| compound | space group | case | experimental value | method | remark | result |
|---|---|---|---|---|---|---|
| KIn(TeO3)2 | Pnma | - | - | r2SCAN | - | cohesive energy 3.97 eV per atom |
| CsSbS$_2$ | P2$_1$/c, monoclinic | - | a = 7.715, c = 7.059 Å (structure determination, on the paper's own axes) | vdW-DF-cx | - | cell length a 7.421 Å; unit cell dimension b 9.737 Å; c-axis lattice parameter 7.153 Å; lattice angle β 102.80 degrees |
| α-Gd | - | - | ordered moment = 6.44 μB (single crystal, for Gd, local 4f moment by spin density integration, below saturation at unstated measurement temperature, excludes conduction electron polarization, polarized neutron diffraction) | r2SCAN+D4 | - | μ$_{spin}$(Gd) 7.58 μB |
| A-type Pr$_2$O$_3$ | P$\bar{3}$m1, trigonal | - | Pr2O3 (P321): volume = 15.40 Å³/atom (diffraction) | PBE | - | V/N 16.3 Å³ per atom |
| Sc$_3$CrO$_6$ | R$\bar{3}$, rhombohedral | - | - | BLYP | - | V/N 11.8 Å³ per atom |
| CdI2-type GeI2 | P-3m1 | - | band gap = 2.59 eV (optical measurement) | revTPSS | it relaxed far from the starting structure | calculated energy gap 2.18 eV |
| spinel CdCr$_2$S$_4$ | - | - | a = 10.21 Å (spinel) | r2SCAN+rVV10 | - | cell length a 10.245 Å |
| benitoite (BaTiSi$_3$O$_9$) | - | - | bulk modulus = 117.9 GPa (benitoite, low-pressure hexagonal, single crystal, single-crystal X-ray diffraction compression) | r2SCAN+D3 | - | incompressibility 123 GPa |
| zinc-blende BP | F$\bar{4}$3m, cubic | - | band gap = 2.0 eV (300 K) | B3LYP | - | calculated energy gap 2.67 eV |
| ThS | Fm-3m | - | formation enthalpy = -395.4 kJ/mol (298.15 K) | HSE06+D3 | - | formation energy from the elements -2.14 eV per atom |
| dhcp La | P63/mmc | - | volume = 37.42 Å³/atom (diffraction) | BEEF-vdW | - | V/N 37.5 Å³ per atom |
| ZnCr2O4 | Fd-3m | on the r2SCAN+U structure | - | PBE0 | - | calculated direct gap E$_g$^dir 5.37 eV |
| Y2Fe14B | P42/mnm | - | a = 8.757, c = 12.026 Å (tetragonal) | revPBE+D3 | - | cell length a 8.626 Å; c-axis lattice parameter 11.762 Å |
| Ce$_{15}$B$_8$N$_{25}$ | R$\bar{3}$c, rhombohedral | - | - | BLYP | - | magnetic moment 0.18 Bohr magnetons per atom |
| cubic Li$_2$S | - | - | formation enthalpy = -441.4 kJ/mol, or -1.525 eV/atom (298.15 K) | PET-OMat (a learned potential that was trained on PBE), at its own relaxed structure and not DFT's | - | formation energy from the elements -1.35 eV per atom |
| spinel CdCr$_2$O$_4$ | Fd$\bar{3}$m, cubic | - | - | vdW-DF3-opt2 | - | calculated energy gap 1.24 eV |
| strontianite (SrCO3) | Pnma | - | - | B3LYP | - | calculated energy gap 6.72 eV |
| rock-salt YbS | Fm$\bar{3}$m, cubic | - | zone-centre LO phonon = 276 cm⁻¹ (77 K, IR) | revPBE+D3 | the same as without the splitting, since it is a metal in revPBE+D3 | maximum Gamma-point phonon wavenumber with the LO-TO correction 247 cm-1 |
| Pb$_3$Bi$_2$S$_6$ | Cmcm, orthorhombic | - | - | HSE06, corrected for spin-orbit coupling | it relaxed far from the starting structure | formation energy from the elements -0.33 eV per atom |
| NbPt3 | P21/m | - | volume = 15.35 Å³/atom (diffraction) | revPBE+D3 | - | V/N 15.2 Å³ per atom |
| chalcopyrite AgFeSe$_2$ | - | on the r2SCAN structure | - | G₀W₀@r2SCAN+U | - | calculated direct gap E$_g$^dir 1.86 eV |
| pyrophanite (MnTiO$_3$) | R$\bar{3}$, rhombohedral | - | - | r2SCAN+D3 | D3 may have made this false; the highest polar mode's | TO phonon frequency at Γ 667 cm-1 |
| zinc-blende BAs | - | - | bulk modulus = 148 GPa (cubic) | HSE06+D3 | - | incompressibility 154 GPa |
| YNi$_2$B$_2$C | I4/mmm, tetragonal | - | Debye temperature = 525 K (300 K, from elastic constants, RVS) | PBE+D3 | - | speed of sound for longitudinal waves 6.92 km/s; transverse sound speed c$_T$ 3.55 km/s; θ$_{Debye}$ 534 K |